DFT results

## Nb₃GaO₉ in Pmc2₁
r2SCAN meta-GGA results
enthalpy of formation: -2.65 eV/atom

## BiAlRu₃Ti₃ in I4̄m2
r2SCAN meta-GGA results
enthalpy of formation: -0.61 eV/atom

## TiNb2B4 in Immm
r2SCAN meta-GGA results
enthalpy of formation: -0.95 eV/atom

## GaNi₂₀Ge₂B₆N in I4mm, NM calculation
r2SCAN meta-GGA results
enthalpy of formation: -0.21 eV/atom

## Ca24Sn4O31S in P4mm
r²SCANh results
enthalpy of formation: -2.93 eV/atom

## Ca24Mg7PdO32 in C2/m
PBE0 results
enthalpy of formation: -2.81 eV/atom

## CuAsSe in Pnma
r²SCAN+rVV10 results
enthalpy of formation: -0.16 eV/atom

## BaSi2O5 in Cmce
r2SCAN meta-GGA results
enthalpy of formation: -3.02 eV/atom
experiment: BaSi2O5 (Pnma): formation enthalpy -2553 kJ/mol, or -3.307 eV/atom (298 K, calorimetry)